First-principles data

Calculations on trigonal WMoB$_{4}$ (tungsten molybdenum boride) (P$\bar{3}$m1) (biaxially strained by +2.4% in the (0001) plane) with DFT-PBEsol yield a cell parameter a of 3.074 Å, a c-axis length of 27.52 Å, a ρ of 9.528 g/cm³, an average distance from each atom to its closest neighbor of 1.961 Å, a shortest B–neighbor distance in the first coordination shell of 1.775 Å and a longest B bond length in the first coordination shell of 1.895 Å.
Calculations on bcc Fe (Im-3m) with PET-OMat-S (machine-learned potential) yield a V/N of 11 A^3/atom. Experimentally, Fe (Im-3m) has a volume of 11.64 Å³/atom (10 K, diffraction).